Calculated properties

Task: estimate the HSE03 result for wurtzite cadmium oxide.
Answer: calculated smallest direct gap 0.898 eV
Measurements on CdO (Fm-3m) find a smallest direct gap of 2.29 eV (polycrystal, Burstein-shifted, degenerate n-type, 0.9-1.6e20 electrons per cm3, photocurrent quantum-yield spectra).

Task: estimate the GW (G₀W₀@PBE) result for cubic lithium bismuthide (space group No. 225) ((001) in-plane biaxial strain of +2.4%, no out-of-plane cell relaxation).
Answer: calculated smallest direct gap 1.582 eV

Task: estimate the HSE06 hybrid DFT result for a sheet of In3GaTe4 (-1.5% biaxial strain in its plane).
Answer: calculated smallest direct gap 2.195 eV

Task: estimate the DFT (PBE) result for SnSi7 (space group P-43m).
Answer: calculated smallest direct gap 0.207 eV

Task: estimate the DFT (PBEsol) result for BGaN2 (space group No. 156) (+1.6% isotropic strain within the (0001) plane).
Answer: calculated smallest direct gap 3.074 eV

Q: What does PBEsol0 give for Al2GaSb3 (space group No. 156)?
A: The calculated smallest direct gap is 1.530 eV.

Task: estimate the HSEsol result for Al2Ga2InN6Sc (space group No. 8).
Answer: calculated smallest direct gap 3.307 eV

Q: What does optB88-vdW give for S3SeSn2 (space group No. 156) (+0.5% isotropic strain within the (0001) plane)?
A: The calculated smallest direct gap is 0.827 eV.

Task: estimate the PW91 result for wurtzite cadmium telluride (space group No. 186).
Answer: calculated smallest direct gap 0.607 eV
As measured, CdTe (P63mc) has a band gap of 1.47 eV (film, UV-Vis absorption).

Q: What does HSE06@PBE give for Sb2Se2Te (space group R-3m)?
A: The calculated smallest direct gap is 0.441 eV.

Q: What does HSE06@PBE give for Li9NP2 (space group No. 166) ((10-10) in-plane biaxial strain of +3%, no out-of-plane cell relaxation)?
A: The calculated smallest direct gap is 2.007 eV.

Task: estimate the DFT-LDA result for As2K2S6Sn (space group No. 147).
Answer: calculated smallest direct gap 1.456 eV